Simulation summary

Compound & Space group & Method & Result & expt. \\
\hline
vanadia (V2O5) & #12 & r2SCAN+rVV10 shifted to the HSE06 gap & refractive index at 589 nm for light polarized along b 2.32; n at 589 nm along the indicatrix axis 43° from the crystallographic c axis 2.35; index of refraction at 44° to the a-axis for a wavelength of 589 nm 2.49 & V2O5 (Pmmn): refractive index = 2.42 \\
bismuth indium niobium oxide Bi2InNbO7 & #74 & r2SCAN shifted to the HSE06 gap + spin-orbit coupling & n_a(589 nm) 2.73; refractive index at 589 nm for light polarized along b 2.66; refractive index at 589 nm for light polarized along c 2.64 & - \\
TaNS & #166 & r2SCAN+rVV10 shifted to the HSE06 gap & refractive index for 589 nm light polarised normal to the c axis 3.93; refractive index at 589 nm for light polarized along c 3.15 & - \\
CoAsO2Cl & #11 & r2SCAN+U shifted to the HSE06 gap & n(589 nm) nearly ⊥ bc 2.02; n at 589 nm along the indicatrix axis 6° from the crystallographic c axis 2.13; refractive index at 589 nm for light polarized along b 2.15 & - \\
C4H7CuNO5 & #14 & r2SCAN+rVV10 shifted to the HSE06 gap & n at 589 nm along the indicatrix axis 15° from the crystallographic c axis 1.58; refractive index at 589 nm for light polarized along b 1.61; index of refraction at 25° to the a-axis for a wavelength of 589 nm 1.64 & - \\
CaZn2(AsO4)2 & #2 & r2SCAN shifted to the HSE06 gap & refractive index at 589 nm for light polarized at 47° to b 1.71; n at 589 nm along the indicatrix axis 22° from the crystallographic c axis 1.75; index of refraction at 35° to the a-axis for a wavelength of 589 nm 1.76 & - \\
Cs2NbO4H & #36 & r2SCAN shifted to the HSE06 gap & n_a(589 nm) 1.67; refractive index at 589 nm for light polarized along b 1.67; refractive index at 589 nm for light polarized along c 1.65 & - \\
barium pyroborate (Ba2B2O5) & #2 & r2SCAN shifted to the HSE06 gap & index of refraction at 32° to the a-axis for a wavelength of 589 nm 1.66; n at 589 nm along the indicatrix axis 24° from the crystallographic c axis 1.71; refractive index at 589 nm for light polarized at 29° to b 1.72 & - \\
CaMg5Bi4 & P-3m1 & r2SCAN+rVV10 shifted to the HSE06 gap & refractive index for 589 nm light polarised normal to the c axis 4.44; refractive index at 589 nm for light polarized along c 4.57 & - \\
Cs3Ce2BiTe6 & C2/m & r2SCAN+rVV10 shifted to the HSE06 gap & n(589 nm, E ⊥ ab) 2.39; refractive index at 589 nm for light polarized at 39° to b 2.55; index of refraction at 39° to the a-axis for a wavelength of 589 nm 2.55 & - \\
potassium aluminum sulfide KAl5S8 & #12 & r2SCAN shifted to the HSE06 gap & index of refraction at 10° to the a-axis for a wavelength of 589 nm 2.44; refractive index at 589 nm for light polarized along b 2.46; refractive index n for 589 nm light polarised almost normal to the a–b plane 2.47 & - \\
NaAsBr4 & C2/c & r2SCAN+rVV10 shifted to the HSE06 gap & refractive index at 589 nm for light polarized along b 2.23; n_a(589 nm) 2.25; n(589 nm, E ⊥ ab) 2.43 & - \\
K2Na2Eu4Ta2O13 & #15 & r2SCAN shifted to the HSE06 gap & index of refraction at 42° to the a-axis for a wavelength of 589 nm 1.88; n at 589 nm along the indicatrix axis 15° from the crystallographic c axis 1.91; refractive index at 589 nm for light polarized along b 1.91 & - \\
chromium iridium fluoride CrIrF6 & #148 & r2SCAN+U shifted to the HSE06 gap & refractive index for 589 nm light polarised normal to the c axis 1.82; refractive index at 589 nm for light polarized along c 1.86 & - \\
Ca5Si2As6 & Pbam & r2SCAN shifted to the HSE06 gap & n_a(589 nm) 3.76; refractive index at 589 nm for light polarized along b 3.64; refractive index at 589 nm for light polarized along c 3.66 & - \\
Cs3H2I & #164 & r2SCAN+rVV10 shifted to the HSE06 gap & refractive index for 589 nm light polarised normal to the c axis 1.75; refractive index at 589 nm for light polarized along c 1.78 & - \\
PuO2(O2)·4H2O & #15 & r2SCAN+rVV10 shifted to the HSE06 gap & refractive index at 589 nm normal to the bc plane 1.63; refractive index at 589 nm for light polarized along b 1.83; refractive index at 589 nm for light polarized along c 1.94 & - \\
Na4P2Se6 & #64 & r2SCAN+rVV10 shifted to the HSE06 gap & n_a(589 nm) 2.45; refractive index at 589 nm for light polarized along b 2.33; refractive index at 589 nm for light polarized along c 2.50 & - \\
silver tantalum sulfide AgTaS3 & #11 & r2SCAN+rVV10 shifted to the HSE06 gap & n at 589 nm along the indicatrix axis 15° from the crystallographic c axis 3.26; refractive index at 589 nm for light polarized along b 3.47; index of refraction at 27° to the a-axis for a wavelength of 589 nm 3.43 & - \\
calcium zirconium vanadium oxide CaZrV2O8 & #119 & r2SCAN shifted to the HSE06 gap & refractive index for 589 nm light polarised normal to the c axis 2.10; refractive index at 589 nm for light polarized along c 2.31 & - \\
norsethite barium magnesium carbonate & #166 & r2SCAN shifted to the HSE06 gap & refractive index for 589 nm light polarised normal to the c axis 1.72; refractive index at 589 nm for light polarized along c 1.54 & refractive index = 1.694 (at 589 nm, in the basal plane, 298 K, immersion), refractive index = 1.519 (at 589 nm, along c, 298 K, immersion) \\
silver potassium carbonate (KAgCO3) & #73 & r2SCAN shifted to the HSE06 gap & n_a(589 nm) 1.82; refractive index at 589 nm for light polarized along b 1.85; refractive index at 589 nm for light polarized along c 1.89 & - \\
potassium magnesium beryllium arsenide K2MgBeAs2 & #72 & r2SCAN shifted to the HSE06 gap & n_a(589 nm) 3.08; refractive index at 589 nm for light polarized along b 2.85; refractive index at 589 nm for light polarized along c 3.08 & - \\
Cm2(CN2)3 & #12 & r2SCAN shifted to the HSE06 gap & refractive index at 589 nm for light polarized along b 1.92; index of refraction at 3° to the a-axis for a wavelength of 589 nm 1.95; refractive index n for 589 nm light polarised almost normal to the a–b plane 2.74 & - \\